DFT results

Within PBEsol, Y2CdCu3 [P4mm] is found to have a bulk modulus of 85 GPa. Within r2SCAN, L12 MnZn₃ (remark: not the ground state) is found to have a lowest optical phonon at the zone centre (negative if imaginary) of 145.9 cm⁻¹. NaLuAs₂O₇ [C2, no. 5] (using the NaScAs₂O₇ cell parameters) was studied in r2SCAN, where its lowest optical phonon at the zone centre (negative if imaginary) equals 60.96 cm⁻¹, its mean electronic relative permittivity equals 3.025 and its long-wavelength refractive index (mean over directions) equals 1.739. Cd₄HgSe₅ [I-4m2, no. 119] was studied in PBEsol, where its energy of formation equals -0.49 eV per atom. Ge₉C [R3m, no. 160] (uniaxial strain ∥ [0001]: +0.8%) was studied in r2SCAN, where its mean transverse strain equals -0.131 %. VCoSi [F-43m, no. 216] was studied in r2SCAN, where its volume equals 13.0 Å³ per atom. Measurements on VCoSi (Pnma) find a volume of 12.23 Å³/atom (293 K, diffraction). Within HSE06, YLiAu4 [R3m] is found to have a density of states within about 0.2 eV of the Fermi level of 0.448 states/eV per atom. Mo6SnPt [Pm-3] was studied in PBEsol, where its transverse speed of sound in a polycrystal equals 3.080 km/s and its elastic Debye temperature equals 409.7 K. Within HSE06, Ga₅P₄Sb [R3m, no. 160] is found to have a computed smallest direct gap of 0.637 eV. Within HSE06, NiPt₂Pd [P4/mmm, no. 123] is found to have a density of states within about 0.2 eV of the Fermi level of 0.565 states/eV per atom, a spin polarisation near the Fermi level of -45.93 % and a largest spin moment on one atom of 1.354 μB. ZnCdSe₂ [P3m1, no. 156] ((1,1) superlattice) was studied in PET-OMAD-S+D3(BJ) (machine-learned potential), where its volume equals 24.4 Å³ per atom. Within BEEF-vdW, PdZn₅ [P2/m, no. 10] is found to have a volume of 14.9 Å³ per atom. Within PBEsol, Mo5PtAl2 [P-4m2] (on the lattice of Mo5CuAl2) is found to have a density of states within about 0.2 eV of the Fermi level of 0.737 states/eV per atom. Within PET-OMat-S (machine-learned potential), Re₃N [P-6m2, no. 187] is found to have a lowest optical phonon at the zone centre (negative if imaginary) of 119.2 cm⁻¹. Within optB88-vdW, ZrPt₂S₃Se₃ [P3m1, no. 156] is found to have a volume of 22.1 Å³ per atom. Within HSE06, Zn₂Si₂As₃P [C2, no. 5] is found to have a computed band gap of 1.79 eV. Within LC-ωPBE, Cr2O3 [R-3c] (remark: not the ground state) is found to have a computed band gap of 9.68 eV. Experimentally, it has a band gap of 3.3 eV (mostly optical). Within r2SCAN, CoIr3Sb4Se4 [R3] (on the lattice of CoIr3Sb4Te4) is found to have a lowest optical phonon at the zone centre (negative if imaginary) of 91.19 cm⁻¹. Within HSEsol, GaAl3P3As [Pmm2] is found to have a computed band gap of 1.99 eV. Within PBEsol, Y₂PtPd [Fm-3m, no. 225] is found to have an elastic Debye temperature of 242.7 K. Within HSE06, MgHfO₃ [R-3, no. 148] is found to have a computed band gap of 6.29 eV. Pb₂CdSnTe₄ [P4mm, no. 99] ((110) in-plane biaxial strain of -2.4%) was studied in HSE06, where its density of states within about 0.2 eV of the Fermi level equals 0.049 states/eV per atom, its energy relative to the unstrained cell equals 14.95 meV/atom and its mean in-plane stress, positive in tension equals -3.295 GPa. GaInNAs [Pmn2₁, no. 31] was studied in LAK (remark: doubtful: it includes the strain energy of another functional's geometry), where its energy of formation equals -0.29 eV per atom. CaPdAl [P4/nmm] was studied in r2SCAN, where its resistivity at 300 K equals 15.2 μΩ cm.